Calculations on matlockite-type lead fluorobromide with HSEsol yield a calculated min. direct gap of 3.37 eV.
In experiments on Ni4B3 (Pnma), the formation enthalpy is -179.1 kJ/mol (orthorhombic, 298 K). Calculations on Ni4B3 (Pnma) with PBE0 yield a formation energy per atom of -0.2 eV atom⁻¹.
Calculations on LuSi (lutetium monosilicide) (Cmcm) with BEEF-vdW, with its ensemble's spread yield a formation energy per atom of -0.8 eV atom⁻¹.
With vdW-DF3-opt2, we obtain for A15 trimolybdenum silicide a bulk modulus B$_{0}$ of 258 GPa.
When HfPtSn (F-43m) is measured, the volume is 20.94 Å³/atom (diffraction). With GGA-PBEsol, we obtain for HfPtSn (F-43m) a mean atomic volume of 21 Å³/atom.
Experiment gives WB (I41/amd) a bulk modulus of 381 GPa (powder, radial X-ray diffraction in a diamond anvil cell to 36 GPa). With DFT-LDA, we obtain for alpha-WB (I41/amd) a bulk modulus B$_{0}$ of 376 GPa.
In the lab, CoLaGe3 (I4mm) shows a = 4.35, c = 9.868 Å (diffraction). With HSEsol, we obtain for CoLaGe$_{3}$ (I4mm) a lattice parameter along the a axis of 4.284 Å and a length of lattice vector c of 9.704 Å.
Calculations on Tl2CeP2S7 (P21/c) with PBE0 yield a lattice parameter along the a axis of 9.736 Å, a b-axis lattice constant of 6.780 Å, a length of lattice vector c of 21.078 Å and an angle between the a and c axes of 109.94 °.
In experiments on Na2Ti3O7 (P21/m), the optical gap is 3.7 eV (pristine, undoped, UV-vis diffuse reflectance). With DD-RSH-CAM, we obtain for Na$_{2}$Ti$_{3}$O$_{7}$ (sodium trititanate) (P2$_{1}$/m) (on the r2SCAN structure) a calculated E$_{gap}$ of 6.5 eV.
Calculations on orthorhombic potassium sulphate with r²SCAN yield an E$_{coh}$ of 4.31 eV atom⁻¹.
Calculations on TiOBr (titanium oxybromide) (Pmmn) with r2SCAN+D3 yield a formation energy per atom of -2.4 eV atom⁻¹.
As measured, YS (Fm-3m) has a C44 of 30 GPa. Calculations on rock-salt yttrium monosulfide with BEEF-vdW yield an elastic tensor component C$_{33}$ of 227 GPa, an elastic tensor component C$_{44}$ of 21.5 GPa and an elastic tensor component C$_{66}$ of 21.5 GPa.
Measurements on Ba8Sn4S15 (Pca21) find a band gap of 2.31 eV (orthorhombic). Calculations on Ba8Sn4S15 (Pca21) (on the r2SCAN+rVV10 structure) with r2SCANh yield a calculated min. direct gap of 2.91 eV.
Calculations on half-Heusler HfNiSn (F-43m) (on the r2SCAN structure) with RPA (remark: from white Sn) yield a formation energy per atom of -0.7 eV atom⁻¹.
In experiments on Pd3Y (Pm-3m), the volume is 16.89 Å³/atom (diffraction). Calculations on AuCu3-type Pd$_{3}$Y with r2SCAN0 yield a mean atomic volume of 17 Å³/atom.
With vdW-DF3-opt2, we obtain for Fe$_{2}$Ge$_{3}$ (P-4c2) a mean atomic volume of 14 Å³/atom.